Calculated properties

ZrSi₄C₅ (space group R3m, #160) / GFN1-xTB (tight binding) / volume 12.4 Å³ per atom
ZnTlGaO₄ (space group R3m, #160), uniaxial [112̄0] strain of +2% / vdW-DF-cx (remark: doubtful: the gap is so narrow that the bands may be inverted) / electron effective mass 0.11 electron masses
Ga₃Te₂S (space group P3m1, #156), 33% unlike-species pairs, P3m1 ordering / GGA-PBEsol (remark: doubtful: a label or description may not fit the structure that was computed) / density of states within about 0.4 eV of the Fermi level 0.395 states/eV per atom / energy relative to the P-3m1 order with 33% unlike pairs -0.004 meV/atom
Ge₅C₃ (space group P4̄3m, #215), using the Si₅C₃ cell parameters / GGA-PBE / lowest optical phonon at the zone centre (negative if imaginary) 126.4 cm⁻¹
CrVAs2Cl2 (space group P-6m2) / DFT-LDA / density of states within about 0.4 eV of the Fermi level 0.611 states/eV per atom / spin polarisation near the Fermi level 25.47 % / largest spin moment on one atom 0.654 μB
ordered GaTe₀.₂₅Se₀.₅S₀.₂₅ (space group P3m1, #156) / PBE+D3(BJ) / volume 24.9 Å³ per atom
MgTiO₃ (space group Cm, #8) / DFT-LDA / volume 9.5 Å³ per atom; vs expt.: MgTiO3 (R-3): volume 10.25 Å³/atom (diffraction)
rutile TiO2 (space group P42/mnm), +0.75% biaxial strain in the (100) plane / PET-OMat-S (machine-learned potential) / energy relative to the unstrained cell 1.223 meV/atom / mean in-plane stress, positive in tension 2.406 GPa